How well do first-principles methods describe C5H5NO3SZn (P21/c)?

Volume: calculated: r2SCAN+rVV10 10.47 Å³/atom | lab: 11.53 Å³/atom (273 K, diffraction)